Relaxed structures from a DFT study of Nb on As's site in As2Te3 (C2/m)

They can include metastable forms and reference structures, such as a clean host or a free molecule. Learned potentials proposed many of the starting structures, and made any amorphous part.

A periodic cell (As19NbTe30, charge +2), relaxed in r2SCAN+rVV10 with forces of up to 0.11 eV/Å left:
50
Lattice="-0.8559 0 9.9521 7.3066 -10.0542 0.0239 7.3066 10.0542 0.0239" pbc="T T T"
Te 5.315 -2.011 0.306
Te 5.32 2.012 0.304
Te 5.466 -6.032 0.385
Te 12.758 0.006 0.362
Te 5.473 6.039 0.384
As 2.772 -2.147 1.366
As 10.201 0 1.433
As 2.78 2.155 1.359
As 10.197 -3.944 1.473
As 10.19 3.947 1.476
Te 7.585 -0.001 2.688
Te 7.581 -3.983 2.763
Te 7.576 3.989 2.773
Te 7.586 -8.133 3.047
Te 7.587 8.141 3.057
Te 3.71 -4.044 3.317
Te 3.705 0.003 3.344
Te 3.71 4.05 3.319
Te 11.019 -2.001 3.417
Te 11.016 2.004 3.416
As 8.537 -1.968 4.248
As 8.534 1.967 4.248
As 8.576 -5.968 4.313
As 8.58 5.969 4.321
Nb 1.552 0.007 4.715
As 5.108 -1.974 5.639
As 5.108 1.977 5.638
As 5.24 -6.039 5.667
As 12.488 0.007 5.71
As 5.248 6.05 5.667
Te 2.535 -1.96 6.481
Te 2.536 1.967 6.484
Te 10.1 -3.989 6.601
Te 10.09 3.993 6.597
Te 10.061 0.003 6.704
Te 6.292 -8.059 7.138
Te 6.215 -3.947 7.097
Te 6.149 0 7.105
Te 6.221 3.949 7.092
Te 6.298 8.075 7.136
As 3.609 -4.179 8.587
As 10.933 -1.952 8.604
As 10.928 1.96 8.607
As 3.62 4.186 8.586
As 3.468 -0.001 8.707
Te 8.383 -5.944 9.648
Te 8.397 -1.984 9.626
Te 8.393 1.986 9.629
Te 0.962 0.003 9.662
Te 8.377 5.949 9.653

A periodic cell (As19NbTe30), relaxed in r2SCAN+rVV10 with forces of up to 0.15 eV/Å left:
50
Lattice="-0.8559 0 9.9521 7.3066 -10.0542 0.0239 7.3066 10.0542 0.0239" pbc="T T T"
Te 5.464 -5.975 0.362
Te 5.332 -1.939 0.423
Te 12.803 -0.003 0.351
Te 5.337 1.924 0.419
Te 5.469 5.963 0.369
As 10.173 -4.115 1.349
As 10.166 4.1 1.347
As 10.364 -0.009 1.497
As 2.737 -1.956 1.623
As 2.746 1.944 1.619
Te 7.583 -3.927 2.726
Te 7.642 -0.006 2.741
Te 7.583 3.917 2.744
Te 7.531 -8.153 3.072
Te 7.526 8.139 3.08
Te 3.653 -4.042 3.408
Te 11.115 -2.03 3.404
Te 11.121 2.016 3.399
Te 3.652 4.031 3.411
Te 3.39 -0.004 3.537
As 8.628 -1.984 4.244
As 8.638 1.968 4.249
As 8.504 -5.87 4.297
As 8.513 5.859 4.312
Nb 0.95 -0.005 5.021
As 12.21 0.001 5.346
As 5.376 -5.935 5.675
As 5.149 -1.971 5.65
As 5.153 1.952 5.659
As 5.395 5.926 5.688
Te 2.562 -1.97 6.508
Te 2.564 1.96 6.51
Te 10.221 4 6.55
Te 10.237 -4.011 6.555
Te 9.925 -0.008 6.746
Te 6.511 -8.373 6.801
Te 6.522 8.378 6.811
Te 6.146 -0.013 7.128
Te 6.235 -3.9 7.151
Te 6.247 3.883 7.156
As 10.929 -1.974 8.541
As 10.92 1.96 8.537
As 3.643 -4.032 8.689
As 3.474 -0.007 8.729
As 3.647 4.024 8.69
Te 8.359 -6.021 9.649
Te 8.489 -1.995 9.608
Te 8.481 1.976 9.609
Te 8.354 6.008 9.652
Te 0.953 -0.006 9.75

A periodic cell (As19NbTe30, atomic moments summing to 1.3 μB), relaxed in r2SCAN+rVV10 with forces of up to 0.13 eV/Å left:
50
Lattice="-0.8559 0 9.9521 7.3066 -10.0542 0.0239 7.3066 10.0542 0.0239" pbc="T T T"
Te 5.491 -5.95 0.357
Te 5.336 -1.948 0.408
Te 12.843 0.005 0.364
Te 5.341 1.955 0.406
Te 5.493 5.954 0.361
As 10.191 -4.098 1.335
As 10.186 4.103 1.335
As 10.38 -0.004 1.477
As 2.752 -1.93 1.581
As 2.756 1.945 1.575
Te 7.657 0.004 2.749
Te 7.6 -3.939 2.758
Te 7.605 3.939 2.77
Te 7.502 -8.078 3.016
Te 7.503 8.084 3.023
Te 3.691 -4.007 3.392
Te 11.137 -2.016 3.419
Te 11.143 2.012 3.421
Te 3.686 4.014 3.39
Te 3.339 0.005 3.538
As 8.528 -5.927 4.301
As 8.646 -1.975 4.262
As 8.654 1.976 4.272
As 8.535 5.932 4.309
Nb 0.904 0.006 4.994
As 12.281 0.009 5.346
As 5.292 -5.969 5.607
As 5.049 -1.971 5.595
As 5.054 1.977 5.602
As 5.311 5.979 5.623
Te 10.188 -3.989 6.589
Te 2.529 -1.967 6.553
Te 2.533 1.972 6.555
Te 10.174 3.992 6.589
Te 6.401 -8.212 6.847
Te 9.962 -0.001 6.752
Te 6.405 8.219 6.86
Te 6.201 -3.889 7.084
Te 6.104 0 7.066
Te 6.213 3.893 7.095
As 10.986 -1.973 8.553
As 10.975 1.983 8.551
As 3.64 -4.014 8.655
As 3.503 0.003 8.702
As 3.644 4.022 8.65
Te 8.375 -5.988 9.642
Te 8.518 -1.982 9.606
Te 8.512 1.983 9.609
Te 8.371 5.991 9.647
Te 0.964 0.002 9.712

A periodic cell (As19NbTe30, charge -2), relaxed in r2SCAN+rVV10 with forces of up to 0.22 eV/Å left:
50
Lattice="-0.8559 0 9.9521 7.3066 -10.0542 0.0239 7.3066 10.0542 0.0239" pbc="T T T"
Te 12.799 0.006 0.302
Te 5.489 -5.956 0.385
Te 5.368 -1.939 0.413
Te 5.367 1.944 0.409
Te 5.488 5.963 0.382
As 10.219 -4.032 1.34
As 10.218 4.038 1.343
As 10.402 0.005 1.502
As 2.778 -1.958 1.597
As 2.775 1.961 1.6
Te 7.555 -3.882 2.737
Te 7.553 3.89 2.734
Te 7.648 0.002 2.787
Te 7.544 -8.124 3.01
Te 7.541 8.126 3.004
Te 11.162 -2.036 3.349
Te 3.637 -4.024 3.439
Te 11.159 2.041 3.353
Te 3.642 4.028 3.438
Te 3.348 0.002 3.503
As 8.467 -5.863 4.242
As 8.695 -1.979 4.249
As 8.69 1.987 4.247
As 8.459 5.875 4.24
Nb 0.882 0.004 5.007
As 12.841 0.002 5.087
As 5.431 -5.926 5.709
As 5.062 -1.963 5.652
As 5.059 1.96 5.651
As 5.422 5.926 5.704
Te 10.238 -3.998 6.515
Te 10.245 4.004 6.517
Te 2.539 -1.933 6.567
Te 2.538 1.935 6.571
Te 9.8 0.003 6.793
Te 6.472 -8.357 6.866
Te 6.48 8.37 6.863
Te 6.241 -3.864 7.149
Te 6.095 0.001 7.097
Te 6.239 3.871 7.14
As 10.837 -1.87 8.403
As 10.834 1.881 8.402
As 3.657 -4.019 8.736
As 3.481 0.002 8.652
As 3.657 4.022 8.736
Te 8.382 -5.994 9.646
Te 8.477 -2.005 9.62
Te 8.472 2.012 9.617
Te 8.381 5.997 9.647
Te 0.971 0.002 9.741

A periodic cell (As19NbTe30, charge -2, atomic moments summing to 1.3 μB), relaxed in r2SCAN+rVV10 with forces of up to 0.12 eV/Å left:
50
Lattice="-0.8559 0 9.9521 7.3066 -10.0542 0.0239 7.3066 10.0542 0.0239" pbc="T T T"
Te 12.803 0.01 0.345
Te 5.481 -5.936 0.382
Te 5.289 -1.93 0.415
Te 5.287 1.945 0.409
Te 5.47 5.931 0.388
As 10.229 4.04 1.348
As 10.219 -4.046 1.36
As 10.403 0.013 1.52
As 2.743 -1.981 1.572
As 2.728 1.957 1.572
Te 7.545 -3.891 2.76
Te 7.648 0.001 2.821
Te 7.553 3.885 2.761
Te 7.47 -8.049 2.987
Te 7.473 8.036 2.971
Te 3.648 -3.996 3.436
Te 11.151 -2.06 3.358
Te 11.146 2.058 3.369
Te 3.631 3.986 3.438
Te 3.314 -0.004 3.455
As 8.437 -5.908 4.265
As 8.695 -1.991 4.276
As 8.692 1.991 4.29
As 8.451 5.9 4.255
Nb 0.897 -0.034 4.991
As 12.856 0.002 5.097
As 5.071 -1.921 5.652
As 5.059 1.983 5.65
As 5.434 5.937 5.699
As 5.479 -5.921 5.756
Te 10.251 -3.984 6.526
Te 2.517 1.95 6.545
Te 10.273 4.002 6.527
Te 2.54 -1.947 6.553
Te 9.779 -0.001 6.812
Te 6.438 -8.352 6.893
Te 6.436 8.328 6.869
Te 6.255 3.845 7.14
Te 6.265 -3.771 7.153
Te 6.059 0.036 7.151
As 10.838 -1.868 8.431
As 10.844 1.883 8.408
As 3.427 0.002 8.634
As 3.639 -4.028 8.692
As 3.617 4.037 8.696
Te 8.361 -5.95 9.614
Te 8.479 2.004 9.643
Te 8.369 5.95 9.614
Te 8.477 -2.001 9.656
Te 0.918 -0.01 9.746

A periodic cell (As19NbTe30, charge -1, atomic moments summing to 0.7 μB), relaxed in r2SCAN+rVV10 with forces of up to 0.18 eV/Å left:
50
Lattice="-0.8559 0 9.9521 7.3066 -10.0542 0.0239 7.3066 10.0542 0.0239" pbc="T T T"
Te 12.818 0.004 0.335
Te 5.509 -5.954 0.377
Te 5.348 -1.931 0.398
Te 5.35 1.938 0.395
Te 5.509 5.96 0.378
As 10.253 -4.019 1.354
As 10.251 4.023 1.355
As 10.395 0.002 1.491
As 2.787 -1.95 1.577
As 2.786 1.958 1.573
Te 7.588 -3.911 2.772
Te 7.658 0.004 2.796
Te 7.591 3.919 2.778
Te 7.54 -8.04 3.008
Te 7.539 8.043 3.012
Te 3.711 -4.016 3.428
Te 11.177 -2.028 3.357
Te 11.178 2.031 3.36
Te 3.708 4.019 3.427
Te 3.335 0.004 3.506
As 8.533 -5.89 4.287
As 8.714 -1.974 4.27
As 8.715 1.979 4.272
As 8.535 5.897 4.292
Nb 0.885 0.005 5.017
As 12.84 0.004 5.125
As 5.329 -5.955 5.615
As 5.026 -1.967 5.603
As 5.025 1.973 5.606
As 5.335 5.961 5.621
Te 10.2 -3.981 6.565
Te 2.515 -1.943 6.566
Te 2.515 1.95 6.572
Te 10.198 3.986 6.568
Te 9.786 0 6.813
Te 6.416 -8.25 6.86
Te 6.417 8.26 6.862
Te 6.222 -3.885 7.081
Te 6.052 0.002 7.09
Te 6.226 3.888 7.083
As 10.853 -1.859 8.421
As 10.85 1.865 8.419
As 3.479 0.003 8.646
As 3.654 -4.029 8.719
As 3.655 4.035 8.72
Te 8.485 -2.007 9.64
Te 8.482 2.009 9.642
Te 8.402 -5.99 9.65
Te 0.958 0.001 9.74
Te 8.402 5.992 9.651

A periodic cell (As19NbTe30, charge +1, atomic moments summing to 0.7 μB), relaxed in r2SCAN+rVV10 with forces of up to 0.15 eV/Å left:
50
Lattice="-0.8559 0 9.9521 7.3066 -10.0542 0.0239 7.3066 10.0542 0.0239" pbc="T T T"
Te 5.485 -5.988 0.367
Te 5.332 -1.963 0.39
Te 12.84 -0.007 0.387
Te 5.333 1.954 0.393
Te 5.486 5.968 0.384
As 10.164 -4.094 1.366
As 10.156 4.08 1.359
As 2.791 -1.999 1.513
As 10.368 -0.018 1.506
As 2.79 2.005 1.503
Te 7.597 -3.943 2.763
Te 7.654 -0.004 2.764
Te 7.615 3.931 2.789
Te 7.524 -8.115 3.007
Te 7.531 8.099 3.022
Te 3.682 -4.013 3.395
Te 11.103 -2.048 3.444
Te 3.658 4.005 3.397
Te 3.417 0 3.481
Te 11.12 2.022 3.454
As 8.505 -5.937 4.296
As 8.617 -1.972 4.294
As 8.637 1.951 4.308
As 8.537 5.927 4.316
Nb 1.082 -0.004 4.893
As 12.165 0.009 5.399
As 5.313 -6.006 5.636
As 5.094 -1.984 5.646
As 5.103 1.975 5.66
As 5.352 6.002 5.654
Te 2.543 -1.986 6.538
Te 2.548 1.977 6.541
Te 10.218 -4.007 6.614
Te 10.19 3.99 6.619
Te 6.377 -8.223 6.841
Te 9.922 -0.013 6.76
Te 6.387 8.21 6.858
Te 6.214 -3.904 7.144
Te 6.12 -0.007 7.135
Te 6.229 3.891 7.163
As 3.654 -4.083 8.618
As 11 -1.992 8.599
As 10.987 1.98 8.601
As 3.656 4.078 8.617
As 3.495 -0.004 8.681
Te 8.376 -6.01 9.65
Te 8.509 -1.987 9.639
Te 8.502 1.968 9.644
Te 0.968 -0.008 9.686
Te 8.375 5.995 9.662

A periodic cell (As19NbTe30, charge +2), relaxed in r2SCAN+rVV10 with forces of up to 0.16 eV/Å left:
50
Lattice="-0.8559 0 9.9521 7.3066 -10.0542 0.0239 7.3066 10.0542 0.0239" pbc="T T T"
Te 5.516 -1.999 0.27
Te 5.517 1.995 0.261
Te 5.373 -6.112 0.363
Te 5.383 6.113 0.362
Te 12.681 0.001 0.474
As 10.109 -3.872 1.356
As 10.101 3.874 1.356
As 3.092 -2.132 1.535
As 10.159 0 1.49
As 3.091 2.134 1.526
Te 7.325 -0.004 2.597
Te 7.397 -4.075 2.689
Te 7.393 4.072 2.687
Te 7.605 -8.034 2.855
Te 7.605 8.032 2.853
Te 3.727 -4.047 3.457
Te 10.785 -2.008 3.48
Te 3.774 -0.004 3.453
Te 10.78 2.004 3.478
Te 3.727 4.038 3.457
As 8.251 -2.015 4.14
As 8.245 2.009 4.138
As 8.525 -6.05 4.349
As 1.296 0 4.321
As 8.522 6.046 4.349
As 5.097 -2.153 5.563
As 5.102 2.148 5.565
As 5.33 -6.103 5.768
As 12.677 0.005 5.792
As 5.329 6.104 5.762
Te 10.143 -3.964 6.642
Te 10.177 0.001 6.581
Te 10.143 3.965 6.648
Te 2.695 -2.004 6.663
Te 2.698 2.001 6.66
Te 6.277 -4.028 7.118
Te 6.054 -0.004 7.064
Te 6.278 4.03 7.115
Te 6.325 -8.078 7.314
Te 6.325 8.081 7.305
Nb 3.582 -0.003 8.517
As 3.585 -4.216 8.555
As 10.93 -1.896 8.581
As 10.928 1.899 8.585
As 3.592 4.221 8.553
Te 8.372 -1.952 9.579
Te 8.369 1.946 9.581
Te 8.424 -6.013 9.686
Te 1.232 -0.007 9.718
Te 8.417 6.01 9.685

A periodic cell (As19NbTe30), relaxed in r2SCAN+rVV10 with forces of up to 0.13 eV/Å left:
50
Lattice="-0.8559 0 9.9521 7.3066 -10.0542 0.0239 7.3066 10.0542 0.0239" pbc="T T T"
Te 5.489 1.86 0.156
Te 5.484 -2.095 0.301
Te 5.345 6.073 0.34
Te 5.328 -6.165 0.46
Te 12.617 -0.014 0.46
As 10.081 -3.978 1.337
As 2.972 -2.089 1.371
As 3.104 1.864 1.432
As 10.1 0.016 1.487
As 10.094 4.003 1.481
Te 7.338 4.043 2.608
Te 7.332 -0.041 2.671
Te 7.604 -8.089 2.816
Te 7.415 -4.121 2.761
Te 7.537 8.049 2.769
Te 3.626 -4.104 3.35
Te 10.818 -2.002 3.423
Te 3.797 -0.117 3.396
Te 3.806 4.066 3.392
Te 10.783 2.016 3.454
As 8.26 2.024 4.13
As 8.326 -2.053 4.207
As 8.442 6.024 4.222
As 8.607 -6.111 4.295
As 1.322 -0.056 4.263
As 5.172 2.448 5.436
As 5.2 6.223 5.692
As 12.645 0.023 5.791
As 5.457 -6.07 5.863
As 5.199 -1.871 6.375
Te 2.545 -2.061 6.618
Te 10.137 0.01 6.572
Te 2.846 1.922 6.581
Te 10.22 3.962 6.6
Te 10.036 -3.993 6.653
Te 6.355 0.548 7.061
Te 6.282 4.205 7.051
Te 6.342 -8.135 7.326
Te 6.241 8.092 7.299
Te 6.351 -4.222 7.517
Nb 3.937 -0.261 8.192
As 3.579 4.128 8.536
As 10.856 -1.94 8.585
As 10.802 1.899 8.577
As 3.644 -4.312 8.66
Te 8.337 -2 9.614
Te 1.444 -0.033 9.561
Te 8.293 1.954 9.571
Te 8.359 5.954 9.623
Te 8.422 -6.124 9.673

A periodic cell (As19NbTe30, atomic moments summing to 1.3 μB), relaxed in r2SCAN+rVV10 with forces of up to 0.14 eV/Å left:
50
Lattice="-0.8559 0 9.9521 7.3066 -10.0542 0.0239 7.3066 10.0542 0.0239" pbc="T T T"
Te 5.468 1.882 0.196
Te 5.457 -2.072 0.315
Te 5.378 6.041 0.334
Te 5.344 -6.125 0.435
Te 12.648 0.001 0.465
As 10.112 -3.985 1.342
As 2.912 -2.078 1.373
As 3.05 1.885 1.436
As 10.125 0.003 1.476
As 10.113 4.009 1.493
Te 7.349 -0.051 2.625
Te 7.36 4.048 2.589
Te 7.447 -4.124 2.75
Te 7.612 -8.049 2.844
Te 7.486 8.069 2.779
Te 3.618 -4.11 3.355
Te 10.832 -2.004 3.43
Te 3.781 -0.109 3.364
Te 3.851 4.021 3.405
Te 10.779 2 3.457
As 8.235 2.008 4.111
As 8.332 -2.043 4.182
As 8.438 6.03 4.219
As 8.655 -6.088 4.329
As 1.303 -0.048 4.255
As 5.237 2.314 5.43
As 5.22 6.163 5.705
As 12.698 0.034 5.824
As 5.434 -6.03 5.872
As 5.083 -1.85 6.177
Te 10.194 0.007 6.578
Te 2.866 1.892 6.57
Te 10.22 3.963 6.609
Te 10.066 -3.994 6.651
Te 2.477 -2.092 6.651
Te 6.383 0.394 7.13
Te 6.287 4.136 7.05
Te 6.269 8.068 7.32
Te 6.365 -8.075 7.359
Te 6.291 -4.026 7.431
Nb 3.883 -0.24 8.241
As 3.584 4.093 8.533
As 10.893 -1.952 8.604
As 10.823 1.917 8.583
As 3.611 -4.266 8.659
Te 8.406 -6.086 9.648
Te 8.356 -2.019 9.639
Te 1.358 -0.026 9.57
Te 8.3 1.946 9.568
Te 8.345 5.965 9.643

A periodic cell (As19NbTe30, charge -2), relaxed in r2SCAN+rVV10 with forces of up to 0.17 eV/Å left:
50
Lattice="-0.8559 0 9.9521 7.3066 -10.0542 0.0239 7.3066 10.0542 0.0239" pbc="T T T"
Te 5.449 1.897 0.142
Te 5.436 -1.93 0.193
Te 5.411 6.059 0.34
Te 5.449 -5.997 0.384
Te 12.664 -0.02 0.399
As 2.915 -2.028 1.274
As 2.948 1.975 1.261
As 10.137 -0.006 1.393
As 10.21 -4.078 1.459
As 10.261 4.082 1.525
Te 7.529 -8.044 2.722
Te 7.431 -4.01 2.697
Te 7.473 4.04 2.664
Te 7.444 0.014 2.754
Te 7.528 8.045 2.798
Te 3.759 0.014 3.279
Te 3.7 4.014 3.344
Te 3.729 -3.993 3.425
Te 10.914 -1.973 3.442
Te 10.942 2.037 3.464
As 8.503 -6.07 4.186
As 8.427 -2.017 4.238
As 1.339 -0.019 4.212
As 8.441 2.055 4.21
As 8.539 6.044 4.25
As 5.199 -5.961 5.734
As 5.209 6.033 5.716
As 12.651 0.029 5.788
As 4.991 1.247 5.92
As 4.967 -1.585 6.132
Te 2.374 -2.052 6.528
Te 10.026 -4.012 6.636
Te 10.167 0.047 6.6
Te 2.544 2.023 6.66
Te 10.036 4.032 6.694
Te 6.189 4 7.026
Te 6.246 -7.987 7.237
Te 6.193 -3.985 7.195
Te 6.161 8.054 7.296
Te 6.8 0.13 7.617
Nb 3.889 -0.116 7.982
As 10.818 -1.986 8.514
As 3.662 -4.152 8.6
As 10.853 1.992 8.618
As 3.737 4.085 8.553
Te 1.357 -0.045 9.472
Te 8.419 -6.001 9.609
Te 8.379 5.987 9.649
Te 8.28 -1.999 9.665
Te 8.372 2.122 9.704

A periodic cell (As19NbTe30, charge -2, atomic moments summing to 1.3 μB), relaxed in r2SCAN+rVV10:
50
Lattice="-0.8559 0 9.9521 7.3066 -10.0542 0.0239 7.3066 10.0542 0.0239" pbc="T T T"
Te 5.43 -1.933 0.209
Te 5.427 1.935 0.204
Te 5.412 -6.013 0.362
Te 12.655 -0.002 0.408
Te 5.408 6.012 0.355
As 2.916 -1.986 1.287
As 2.916 1.99 1.283
As 10.118 -0.002 1.37
As 10.235 -4.118 1.493
As 10.237 4.118 1.496
Te 7.465 -8.027 2.734
Te 7.413 -4.046 2.678
Te 7.391 0.001 2.714
Te 7.419 4.042 2.684
Te 7.469 8.026 2.735
Te 3.686 0.002 3.307
Te 3.686 -3.99 3.398
Te 10.878 -2.019 3.447
Te 10.882 2.018 3.443
Te 3.685 3.988 3.395
As 8.476 -6.064 4.202
As 8.383 -2.025 4.186
As 1.237 0 4.162
As 8.39 2.024 4.19
As 8.481 6.064 4.206
As 5.259 -5.984 5.729
As 5.264 5.985 5.724
As 12.697 0.003 5.793
As 5.078 -1.394 6.071
As 5.076 1.387 6.069
Te 10.082 -4.023 6.642
Te 2.533 -2.023 6.598
Te 10.203 0.001 6.566
Te 2.533 2.022 6.599
Te 10.079 4.024 6.651
Te 6.221 -3.991 7.148
Te 6.22 3.992 7.145
Te 6.251 -8.006 7.269
Te 6.254 8.01 7.264
Te 6.831 0.001 7.763
Nb 3.933 -0.001 8.034
As 3.659 -4.097 8.549
As 3.653 4.095 8.536
As 10.863 -2.005 8.567
As 10.859 2.002 8.565
Te 1.395 -0.001 9.46
Te 8.382 -6.018 9.605
Te 8.348 -2.076 9.646
Te 8.346 2.071 9.648
Te 8.385 6.017 9.607

A periodic cell (As19NbTe30, charge -4), relaxed in r2SCAN+rVV10 with forces of up to 0.11 eV/Å left:
50
Lattice="-0.8559 0 9.9521 7.3066 -10.0542 0.0239 7.3066 10.0542 0.0239" pbc="T T T"
Te 5.462 -1.907 0.149
Te 5.463 1.908 0.148
Te 5.379 5.996 0.349
Te 5.376 -5.993 0.351
Te 12.655 0 0.427
As 2.961 -1.949 1.276
As 2.962 1.952 1.276
As 10.089 -0.001 1.355
As 10.206 -4.099 1.481
As 10.202 4.105 1.482
Te 7.395 -4.076 2.718
Te 7.396 4.071 2.722
Te 7.509 -8.015 2.768
Te 7.386 -0.004 2.751
Te 7.507 8.012 2.768
Te 3.738 -0.002 3.279
Te 3.716 -3.994 3.428
Te 3.719 3.992 3.426
Te 10.866 -2.03 3.453
Te 10.865 2.028 3.452
As 8.518 -6.08 4.239
As 8.374 -2.042 4.197
As 1.304 0.003 4.205
As 8.375 2.044 4.196
As 8.518 6.084 4.242
As 5.168 -5.963 5.714
As 5.167 5.959 5.71
As 12.768 0.004 5.832
As 5.16 -1.405 6.117
As 5.159 1.404 6.118
Te 2.486 -2.002 6.546
Te 10.247 0.001 6.534
Te 2.482 1.994 6.542
Te 10.003 -4.024 6.687
Te 10.003 4.021 6.689
Te 6.181 -4.025 7.152
Te 6.183 4.025 7.15
Te 6.217 -7.951 7.288
Te 6.214 7.956 7.282
Te 6.991 -0.001 7.572
Nb 3.998 0.001 7.962
As 3.584 -4.065 8.511
As 3.59 4.065 8.516
As 10.873 -2.008 8.578
As 10.875 2.01 8.584
Te 1.45 -0.001 9.417
Te 8.341 -6.031 9.61
Te 8.336 6.025 9.608
Te 8.341 -2.082 9.67
Te 8.342 2.079 9.671

A periodic cell (As19NbTe30, charge -3, atomic moments summing to 0.6 μB), relaxed in r2SCAN+rVV10 with forces of up to 0.14 eV/Å left:
50
Lattice="-0.8559 0 9.9521 7.3066 -10.0542 0.0239 7.3066 10.0542 0.0239" pbc="T T T"
Te 5.449 -1.916 0.157
Te 5.451 1.914 0.15
Te 5.404 -6.003 0.363
Te 12.668 -0.001 0.417
Te 5.407 6.01 0.358
As 2.946 -1.962 1.285
As 2.95 1.962 1.283
As 10.124 0 1.374
As 10.224 -4.082 1.482
As 10.221 4.089 1.485
Te 7.41 -4.051 2.685
Te 7.408 -0.003 2.728
Te 7.408 4.049 2.683
Te 7.515 -8.039 2.759
Te 7.511 8.039 2.764
Te 3.748 -0.002 3.293
Te 3.707 -3.997 3.427
Te 3.711 3.995 3.42
Te 10.884 -2.019 3.461
Te 10.882 2.022 3.46
As 8.509 -6.066 4.213
As 8.388 -2.034 4.199
As 1.319 -0.001 4.214
As 8.387 2.036 4.195
As 8.506 6.065 4.217
As 5.177 -5.956 5.714
As 5.176 5.957 5.71
As 12.729 0.004 5.816
As 5.09 -1.438 6.101
As 5.089 1.419 6.09
Te 2.464 -2.028 6.587
Te 10.22 0.004 6.554
Te 2.473 2.022 6.593
Te 10.013 -4.017 6.681
Te 10.015 4.018 6.685
Te 6.186 -3.991 7.148
Te 6.182 3.987 7.133
Te 6.213 -7.969 7.276
Te 6.205 7.974 7.275
Te 6.952 0.003 7.549
Nb 3.952 -0.006 7.963
As 3.621 -4.083 8.545
As 3.627 4.081 8.545
As 10.861 -1.997 8.562
As 10.863 2.002 8.572
Te 1.431 -0.004 9.435
Te 8.371 -6.022 9.622
Te 8.368 6.02 9.62
Te 8.337 -2.059 9.671
Te 8.343 2.061 9.673

A periodic cell (As19NbTe30, charge -3, atomic moments summing to 1.9 μB), relaxed in r2SCAN+rVV10:
50
Lattice="-0.8559 0 9.9521 7.3066 -10.0542 0.0239 7.3066 10.0542 0.0239" pbc="T T T"
Te 5.415 -1.943 0.21
Te 5.415 1.949 0.21
Te 5.409 -6.007 0.363
Te 12.674 -0.002 0.435
Te 5.406 6.005 0.362
As 2.898 -2.011 1.281
As 2.899 2.01 1.282
As 10.125 -0.001 1.36
As 10.239 -4.114 1.483
As 10.241 4.112 1.486
Te 7.44 -8.026 2.721
Te 7.395 -4.067 2.671
Te 7.359 0.003 2.666
Te 7.401 4.063 2.683
Te 7.441 8.022 2.728
Te 3.656 0.004 3.302
Te 3.679 -3.996 3.41
Te 10.846 -2.013 3.448
Te 10.853 2.012 3.443
Te 3.674 3.997 3.41
As 1.192 0.001 4.126
As 8.47 -6.062 4.21
As 8.35 -2.02 4.153
As 8.361 2.02 4.16
As 8.479 6.065 4.218
As 5.318 -5.991 5.767
As 5.321 5.989 5.766
As 12.745 -0.003 5.866
As 5.079 -1.332 6.047
As 5.076 1.33 6.047
Te 10.125 -4.002 6.631
Te 2.543 -2.04 6.609
Te 10.242 -0.001 6.567
Te 2.54 2.045 6.609
Te 10.124 4.003 6.633
Te 6.235 -3.958 7.14
Te 6.235 3.959 7.142
Te 6.283 -7.994 7.314
Te 6.286 7.992 7.314
Te 6.816 0.002 7.753
Nb 3.906 0.002 8.084
As 3.658 -4.07 8.49
As 3.649 4.066 8.482
As 10.89 -2.035 8.581
As 10.887 2.026 8.576
Te 1.361 0 9.486
Te 8.373 -6.007 9.59
Te 8.358 -2.083 9.643
Te 8.356 2.081 9.644
Te 8.377 6.006 9.593

A periodic cell (As19NbTe30, charge -1, atomic moments summing to 0.7 μB), relaxed in r2SCAN+rVV10:
50
Lattice="-0.8559 0 9.9521 7.3066 -10.0542 0.0239 7.3066 10.0542 0.0239" pbc="T T T"
Te 5.422 -1.945 0.222
Te 5.42 1.936 0.199
Te 5.433 -6.019 0.371
Te 12.663 -0.006 0.385
Te 5.422 6.033 0.352
As 2.903 -2.003 1.296
As 2.91 1.989 1.288
As 10.141 -0.003 1.39
As 10.234 -4.116 1.485
As 10.25 4.109 1.519
Te 7.47 -8.049 2.709
Te 7.425 -4.03 2.668
Te 7.419 0.008 2.709
Te 7.44 4.04 2.666
Te 7.483 8.053 2.737
Te 3.715 0.006 3.327
Te 3.691 -3.985 3.401
Te 10.895 -2 3.439
Te 10.903 2.019 3.446
Te 3.672 3.995 3.372
As 8.465 -6.065 4.18
As 8.403 -2.018 4.194
As 1.261 0.001 4.165
As 8.409 2.032 4.193
As 8.486 6.056 4.203
As 5.247 -5.968 5.73
As 5.266 5.994 5.723
As 12.668 0.014 5.774
As 5.025 1.348 6.006
As 5.044 -1.495 6.086
Te 10.083 -4.019 6.622
Te 2.5 -2.031 6.619
Te 10.178 0.017 6.569
Te 10.073 4.03 6.649
Te 2.558 2.028 6.66
Te 6.218 3.969 7.114
Te 6.216 -3.958 7.172
Te 6.249 -8 7.25
Te 6.229 8.033 7.265
Te 6.809 0.038 7.749
Nb 3.907 -0.041 8.032
As 10.832 -1.993 8.53
As 3.669 -4.12 8.591
As 10.846 1.988 8.562
As 3.704 4.094 8.558
Te 1.376 -0.013 9.469
Te 8.41 -6.021 9.613
Te 8.313 -2.042 9.64
Te 8.398 6.017 9.636
Te 8.346 2.082 9.658
